SbCl5 (P63/mmc), at 1.5 GPa
functional: HSE06+D3
atomic volume: 29 Å^3/atom
experimental value: SbCl5 (P63/mmc) at ambient pressure: volume 31.50 Å³/atom (diffraction)

Ag3BiSe4 (Pmm2, #25)
functional: r2SCAN meta-GGA
electronic DOS in a window of about ±0.4 eV centered on the Fermi energy: 0.661 states/eV per atom
ΔE relative to the I-42m configuration: 41.40 meV/atom

Sc4P3Bi (Pm-3m, #221)
functional: HSE06 hybrid DFT
calculated band gap: 0.0 eV

TaMn2P2 (I4/mmm)
functional: r2SCAN meta-GGA
atomic volume: 12 Å^3/atom